Calculations on ScZnRhO4 (Imma, No. 74) (-0.75% biaxial strain in the (100) plane) with r2SCAN (remark: without LO-TO splitting) yield a highest-frequency Γ mode without LO–TO splitting of 653 cm^-1.

With r2SCAN, we obtain for BaCdO2 (Pnma, No. 62) a lowest zone-center optical phonon frequency (negative if imaginary) of 50.57 cm^-1, a mean clamped-ion dielectric constant of 4.651 and a mean long-wavelength refractive index of 2.157.

Calculations on CdInSbS (R3m, No. 160) with PBEsol yield a formation enthalpy of -0.29 eV atom⁻¹.

With PBEsol, we obtain for Mg2Ge2AsP3 (C2) (remark: doubtful) a conduction-band effective mass of 0.35 m0.

With TASK, we obtain for HfSnPtSe6 (Cm) a hole effective mass mh* harmonically averaged over directions of 0.611 m0.

With PBEsol, we obtain for ordered Sc0.75In0.25N (C2/m, No. 12) a lowest zone-center optical phonon frequency (negative if imaginary) of 133.8 cm^-1, a lattice thermal conductivity (κxx + κyy + κzz)/3 at 300 K of 12.70 W/mK and an average κL at 300 K (isotopically pure) of 12.71 W/mK.

With LDA, we obtain for La2CoNiSe6 (R-3) a D(E) averaged from about 0.4 eV below to about 0.4 eV above EF of 0.626 states/eV per atom.

With DSH, we obtain for Rb3InH6 (Fm-3m) (on the lattice of Rb3RhH6) a computed lowest direct band-gap energy E_dir of 5.408 eV.

With WC, we obtain for BaZnSi2N4 (I-4, No. 82) a hole effective mass mh* harmonically averaged over directions of 1.325 m0.

Calculations on Rh3Ag (Cmmm, No. 65) (on the lattice of Pd3Ag) with HSE06 yield a computed bandgap energy of 0.00 eV.

With PBEsol, we obtain for LaTaN2S (P4mm) a computed lowest direct band-gap energy E_dir of 0.929 eV.

With rVV10, we obtain for WMo3Se4Te4 (P3m1) a formation enthalpy of -0.32 eV atom⁻¹.

Calculations on Ni3AgAu2In6 (R-3) (+4.5% biaxial strain in the (0001) plane) with PET-MAD-S 1.6 (machine-learned potential) yield an average volume per atom of 20.9 Å³/atom.

With G0W0+BSE, we obtain for zinc metagermanate ilmenite a refractive index at 589 nm including excitonic effects of 1.941.

With LDA, we obtain for AgHg2GaS4 (I-42m, No. 121) (remark: doubtful: the gap is so narrow that the bands may be crossed or inverted) a computed bandgap energy of 0.03 eV.

With r2SCAN+rVV10, we obtain for V2Mo2SSe7 (P3m1, No. 156) a formation enthalpy of -0.84 eV atom⁻¹.

Calculations on BaRh2GaAs (I4mm, No. 107) with r2SCAN yield a computed bandgap energy of 0.00 eV.

Calculations on LuFeO3 (R-3c, No. 167) with LDA yield a D(E) averaged from about 0.4 eV below to about 0.4 eV above EF of 0.683 states/eV per atom, a spin polarization ratio near the Fermi energy of -58.14 % and a largest local spin magnetic moment μ_spin of 2.672 μB. Measurements on LuFeO3 (P63cm) find an ordered moment of 2.84 μB (for Fe, 6 K, neutron diffraction).

With r2SCAN+SOC, we obtain for MAX-phase Zr2InN (+1.5% biaxial strain in the (0001) plane, other dimensions held) a computed bandgap energy of 0.00 eV.

With PET-MAD-S 1.6 (machine-learned potential), we obtain for MgV4InN2 (P-6m2) a formation enthalpy of -0.68 eV atom⁻¹.

With r2SCAN+D3(BJ), we obtain for GaSnSe3 (P-31m, No. 162) a computed bandgap energy of 0.26 eV.

Calculations on LaTeF (P4/nmm, No. 129) with PBEsol (remark: without LO-TO splitting) yield a highest-frequency Γ mode without LO–TO splitting of 262 cm^-1.

With rMS-RPBEl, we obtain for Zr2Ir3Cd2 (R-3m, No. 166) (+1.2% uniaxial strain along [1-100]) a D(E) averaged from about 0.2 eV below to about 0.2 eV above EF of 0.507 states/eV per atom.

Calculations on ZrGeO4 (Cmmm) (+3% biaxial strain in the (001) plane, other dimensions held) with r2SCAN (remark: without LO-TO splitting) yield a highest-frequency Γ mode without LO–TO splitting of 733 cm^-1. In experiments on unstrained ZrGeO4 (I41/a), the highest zone-centre phonon is 802 cm⁻¹ (powder, Raman spectroscopy).

With r2SCAN+rVV10, we obtain for GaGeTe (C2/m) an a-axis lattice constant of 7.010 angstrom, a lattice constant b of 4.055 angstrom, a lattice constant c of 11.91 angstrom, a ρ of 5.401 g/cm³, a mean nearest-neighbor separation of 2.502 angstrom and a mean separation ⟨d⟩ between germanium and its 4 closest neighbors of 2.459 angstrom. When GaGeTe (rhombohedral, R-3m) is measured, the density is 5.3 g/cm³ (directly measured, below X-ray density).

Calculations on Ir3Cu (P4/mmm) with HISS yield a computed bandgap energy of 0.00 eV.

Calculations on CuIn3As2S2 (P-4m2) with SevenNet-l3i5 (machine-learned potential) yield an elastic stiffness coefficient c44 of 28.59 GPa, a Poisson's ratio νH in the Hill approximation of 0.326, an aggregate compressional wave velocity VP of 4.171 km s⁻¹, a vt (polycrystal) of 2.119 km s⁻¹ and a Debye temperature ΘD from the average sound velocity of 240.3 K.

Calculations on CaGeC (P4/nmm) with WC yield a computed bandgap energy of 0.00 eV.

With r2SCAN, we obtain for TiTaIr2 (Pm) an electrical resistivity at 300 K of 34.5 uOhm cm.

Calculations on CuIn (P6/mmm, No. 191) with PBEsol yield a D(E) averaged from about 0.2 eV below to about 0.2 eV above EF of 0.334 states/eV per atom, an isotropically averaged Drude plasma energy of 6.507 eV, an intraband plasma frequency ωp (E ∥ ab) of 6.198 eV, an unscreened plasma frequency along c of 7.085 eV, a directionally averaged resistivity–mean free path product of 11.39 10⁻¹⁶ Ω m² and a (ρλ)_ab of 12.09 10⁻¹⁶ Ω m².

Calculations on MnZnSe2 (R-3m, No. 166) with r2SCAN (remark: not the ground state) yield a magnetic moment per atom of 1.25 Bohr magnetons per atom.

With LDA, we obtain for NbTaMo4 (Cmmm) a D(E) averaged from about 0.2 eV below to about 0.2 eV above EF of 0.457 states/eV per atom.